Calculated properties

compound	space group	case	method	remark	result	observed
FeMn$_{3}$	Pmmm, no. 47	-	r²SCAN	-	density 6.92 g/cm³; energy above competing phases 40 meV/atom; cohesive energy 3.55 eV/atom; states at Fermi level 0.66 per eV per atom	-
Ag2ZnGeTe4	Pc	temperature: 900, bands: hse06, carriers: holes, doping: 19	strained cells' stresses (r2SCAN+rVV10)	-	longitudinal modulus, as AMSET was given it 70 GPa	-
CuTiO3	P-1	-	r2SCAN+U with the gap of HSE06, with independent particles	-	film's extinction coefficient k at 193 nm 1.26; film's refractive index n at 193 nm 2.19	-
YbMgB24C4	Imm2	temperature: 300	Boltzmann equation in r2SCAN	-	mean lattice thermal conductivity at 300 K by the Boltzmann equation in r2SCAN 30.17 W/(m K); lattice thermal conductivity in its worst direction at 300 K by the Boltzmann equation in r2SCAN 17.69 W/(m K); ratio of the best direction's lattice thermal conductivity to the worst's at 300 K by the Boltzmann equation in r2SCAN 2.13; mean width of the phonons, as a share of their frequency, at 300 K by the Boltzmann equation in r2SCAN 0.25 %; share of the lattice thermal conductivity that is tunnelling between modes at 300 K by the Boltzmann equation in r2SCAN 1.61 %	-
Cs3Al3Si20	Pm-3n	-	r²SCAN	-	volume 22.3 Å³/atom	-
fluorite calcium difluoride	-	-	HSE06	-	calculated least direct gap 9.72 eV	smallest direct gap = 12.1 eV (far-UV reflectance)
MnBiCa$_{2}$Te$_{4}$	Imma, no. 74	-	r²SCAN	the magnetic order is undecided	net moment 0.00 μB/atom	-
orthoferrite samarium ferrite	Pnma, no. 62	-	r2SCAN+U	-	density 7.22 g/cm³; energy above competing phases -27 meV/atom	density = 7.257 g/cm³ (perovskite, from unit-cell volume)
MgAl2SiAs4	I-4	-	HSE06	-	volume 23.2 Å³/atom	-
K4MgS3	C2/m	(20-1) surface	r²SCAN	-	ionization energy 3.34 eV	-
Nb$_{3}$AlO$_{6}$	P6$_{3}$22, no. 182	-	r²SCAN	-	static permittivity 13.3	-
CrMgP$_{2}$O$_{7}$	C2, no. 5	-	r2SCAN+U	-	shear modulus 64 GPa; Young's modulus 163 GPa	-
Bi$_{4}$In$_{4}$YLa$_{3}$Sb$_{4}$	Pm, no. 6	-	r2SCAN+rVV10	-	net moment 0.00 μB/atom	-
Pt$_{2}$CaO$_{5}$	Cmcm, no. 63	-	HSE06	-	calculated least direct gap 3.10 eV; density 8.89 g/cm³; energy above competing phases 104 meV/atom	-
VMgO$_{2}$	P4/mmm, no. 123	-	r2SCAN+U	-	density 4.57 g/cm³; energy above competing phases 15 meV/atom	-
Nb$_{3}$TeI$_{3}$Cl$_{4}$	P3m1, no. 156	-	r2SCAN+rVV10	-	shear modulus 16 GPa; Young's modulus 40 GPa	-